Computed values

formula & symmetry & case & functional & remark & result & expt. \\
\hline
rhombohedral AlB$_{4}$N$_{5}$ & R3m, No. 160 & - & WC & doubtful: it includes the strain energy of another functional's geometry & formation energy -1.39 eV/atom & - \\
orthorhombic Cr$_{2}$ZrTiN$_{4}$ & Pmm2, No. 25 & ε_[010] = +0.5%, uniaxial & DFT-PBE & - & density of states within about 0.2 eV of the Fermi level 0.265 states/eV per atom; spin polarisation near the Fermi level -48.00 %; largest spin moment on one atom 2.372 μB & - \\
Hg6S5Se & P3m1 & - & Stillinger-Weber (force field) & - & volume 25.6 Å³/atom & - \\
tetragonal Hf$_{3}$Ge$_{2}$ & P4/mbm, No. 127 & -1% equibiaxial strain in (110) & DFT (r2SCAN) & - & volume 18.5 Å³/atom & - \\
trigonal Sc$_{2}$InN$_{3}$ & P$\bar{3}$m1, No. 164 & - & DFT-PBEsol & - & volume 11.7 Å³/atom & - \\
trigonal GaAlP$_{2}$ & P3m1, No. 156 & ε_[11$\bar{2}$0] = -2%, uniaxial & DFT-PBEsol & - & static dielectric constant 11.5 & - \\
tetragonal Zr$_{2}$GeSiO$_{8}$ & I$\bar{4}$, No. 82 & +1% equibiaxial strain in (100) & DFT-PBE & - & volume 10.5 Å³/atom & - \\
rhombohedral SnMgSTe & R3m, No. 160 & - & HSE06@PBE & - & calculated band gap 0.47 eV & - \\
monoclinic Hf$_{3}$TiAlSi$_{3}$ & Pm, No. 6 & - & DFT-PBEsol & - & volume 16.7 Å³/atom & - \\
tetragonal Si$_{5}$C$_{3}$Ge$_{2}$ & I$\bar{4}$m2, No. 119 & +3% equibiaxial strain in (001) & DFT-PBEsol & - & density of states within about 0.2 eV of the Fermi level 0.183 states/eV per atom; energy relative to the unstrained cell 11.69 meV/atom; mean in-plane stress, positive in tension 4.564 GPa & - \\
Pt2STe & - & sheet & PET-OMat-S (machine-learned potential) & - & lowest optical phonon at the zone centre (negative if imaginary) 96.64 cm⁻¹ & - \\
Ca3BN3 & P4/mmm & - & PET-OMat-S (machine-learned potential) & - & volume 14.8 Å³/atom & volume = 14.78 Å³/atom (diffraction) \\
trigonal Pb$_{2}$SiGe$_{3}$ & P3m1, No. 156 & - & DFT-PBEsol & - & volume 27.2 Å³/atom & - \\
rhombohedral S & R$\bar{3}$m, No. 166 & - & DFT (LDA) & - & volume 16.2 Å³/atom & S (Fddd): volume = 25.78 Å³/atom (diffraction) \\
tetragonal Li$_{2}$TaNbO$_{6}$ & P4/m, No. 83 & - & DFT-PBE & - & elastic constant C33 468.6 GPa; elastic constant C44 67.03 GPa; Poisson's ratio (Hill average) 0.225; longitudinal speed of sound in a polycrystal 7.125 km/s; transverse speed of sound in a polycrystal 4.245 km/s; elastic Debye temperature 618.5 K & - \\
GeTiO3 & Pm-3m & - & DFT-PBEsol & doubtful & hole mass (harmonic mean over directions) 1.433 m_e & - \\
monoclinic Al$_{5}$BN$_{3}$As$_{3}$ & Cm, No. 8 & 3 GPa & DFT-PBEsol & - & density 4.033 g/cm³; mean distance to the nearest neighbour 1.970 Å; mean distance from the As site to its 4 nearest neighbours 2.500 Å & - \\
monoclinic NbTi$_{3}$O$_{8}$ & C2/m, No. 12 & -2.4% equibiaxial strain in (100) & DFT-PBEsol & doubtful: the average over energy may be far from the value at the Fermi level itself, and can even change the other way & density of states within about 0.4 eV of the Fermi level 0.331 states/eV per atom & - \\
rhombohedral HfSSe & R3m, No. 160 & ε_[1$\bar{1}$00] = +1.2%, uniaxial & HSE06@PBE & - & calculated smallest direct gap 1.874 eV & - \\
monoclinic SnCSi & C2/m, No. 12 & - & DFT (LDA) & - & bulk modulus 115 GPa & - \\
Sr3TiMoO7 & I4mm & +3% biaxial strain in the (100) plane & DFT-PBE & - & volume 14.0 Å³/atom & - \\
tetragonal PdCoSi$_{2}$ & P4mm, No. 99 & - & SevenNet-0 (machine-learned potential) & doubtful: it relaxed to a cell whose proportions differ from the given one's by over 8% & volume 12.9 Å³/atom & - \\
rock-salt AgCl & Fm-3m & - & DFT (r2SCAN) & - & volume 21.3 Å³/atom & volume = 21.33 Å³/atom (diffraction) \\
Ti5Cr2Rh & I4/mcm & - & DFT-PBE & - & formation energy -0.04 eV/atom & - \\
tetragonal Ba$_{4}$MoCr$_{3}$O$_{12}$ & I4/mmm, No. 139 & - & PBE+U & - & largest spin moment on one atom 2.850 μB & - \\
FeVO4 & F222 & on the lattice of FeNbO4 & DFT-PBEsol & - & density of states within about 0.4 eV of the Fermi level 0.177 states/eV per atom; largest spin moment on one atom 3.741 μB & unstrained FeVO4 (P-1): ordered moment = 4.51 μB (for Fe, the largest of three sites, along the ellipse's major axis, at 2 K, by neutron diffraction) \\
monoclinic Al$_{3}$As$_{2}$PO$_{12}$ & C2, No. 5 & ε_[001] = +0.8%, uniaxial & DFT-PBE & - & calculated smallest direct gap 4.146 eV & - \\
rock-salt TaC & Fm-3m & - & DFT-PBE & - & density of states within about 0.2 eV of the Fermi level 0.323 states/eV per atom; mean Fermi velocity 9.432 10⁵ m/s & - \\
monoclinic Sn$_{2}$GeSi & Cm, No. 8 & ε_[100] = +1.6%, uniaxial & DFT (LDA) & - & density of states within about 0.4 eV of the Fermi level 0.073 states/eV per atom & - \\
moschelite (HgI) & - & - & GLLB-SC & - & hole mass (harmonic mean over directions) 0.614 m_e & - \\
orthorhombic Hf$_{5}$Co$_{9}$As$_{7}$ & Amm2, No. 38 & - & DFT-PBE & - & lattice constant a 3.821 Å; lattice constant b 25.14 Å; lattice constant c 6.289 Å & - \\
TaNb2WC2 & P3m1 & P3m1 order with 30% unlike pairs & PET-OMAD-S (machine-learned potential) & - & formation energy -0.46 eV/atom & - \\